{"formula": "Sn2Ge2SeTe3", "sg": "#8", "case": "ε_[001] = +0.8%, uniaxial", "xc": "DFT-PBE", "a-axis length [angstrom]": 7.694, "lattice constant b [angstrom]": 4.297, "c-axis lattice parameter [angstrom]": 14.63, "ρ [g/cc]": 5.929, "mean NN distance [angstrom]": 2.858, "shortest Te–X distance (X in the first shell) [angstrom]": 2.862}
{"formula": "alpha-quartz SiO2", "sg": "P3221", "xc": "DFT-PBEsol", "a-axis length [angstrom]": 4.958, "c-axis lattice parameter [angstrom]": 5.452, "ρ [g/cc]": 2.579, "mean NN distance [angstrom]": 1.621, "shortest O–X distance (X in the first shell) [angstrom]": 1.621, "longest center-to-vertex distance in the O coordination polyhedron [angstrom]": 1.625, "experiment": "a = 4.91, c = 5.371 Å (α-quartz, natural mineral, XRD Rietveld), density 2.65 g/cm³ (β-quartz (low-temperature form, trigonal), 293 K)"}
{"formula": "Sr3Si2As4", "sg": "C2/c", "xc": "DFT (r2SCAN)", "a-axis length [angstrom]": 9.240, "lattice constant b [angstrom]": 16.90, "c-axis lattice parameter [angstrom]": 7.413, "ρ [g/cc]": 4.210, "mean NN distance [angstrom]": 2.614, "lattice parameter β (conventional cell) [deg]": 122.5, "experiment": "a = 9.205, b = 16.83, c = 7.376 Å (diffraction structure determination, on the paper's own axes)"}
{"formula": "In3AlN4", "sg": "#8", "xc": "DFT (r2SCAN)", "a-axis length [angstrom]": 12.61, "lattice constant b [angstrom]": 3.424, "c-axis lattice parameter [angstrom]": 5.955, "ρ [g/cc]": 6.247, "mean NN distance [angstrom]": 2.021, "lattice parameter β (conventional cell) [deg]": 117.8}